First-principles data

| crystal | space group | case | functional | calculated energy gap [eV] | experiment |
|---|---|---|---|---|---|
| monoclinic Hf2SSeTe2 | Cm, #8 | 2D sheet, 2-layer | PBE+D3(BJ) | 0.00 | - |
| trigonal Zn2NCl | P3m1, #156 | 2D sheet, 3-layer | PBEsol+D3 | 0.00 | bulk Zn2NCl (Pna21): band gap 3.21 eV |
| rhombohedral BiSnSbTe4 | R3m, #160 | - | r2SCAN+rVV10 | 0.38 | - |
| rhombohedral In2AsSb | R-3m, #166 | (11-20)-oriented surface, t_film = 4.1 Å | DFT (PBE) | 0.00 | InAs0.50Sb0.50 (alloy, zinc blende, F-43m): band gap 0.11 eV (film, 5 K, magneto-infrared transmission) |
| NiFe2O3 | - | thin film exposing the (001) face, about 13 Å thick, with copper in place of the outermost iron | DFT (PBE) | 0.00 | - |
| Pb3GeSe4 | - | 2D sheet | HSE06@PBE | 1.71 | - |
| β-Ag2Te | P21/c | (001) surface, 7.7 Å film | r2SCAN+D3(BJ) | 0.73 | bulk Ag2Te (P21/c): band gap 0.06 eV |
| PbSi2Ge3 | P1 | - | revTPSS | 0.00 | - |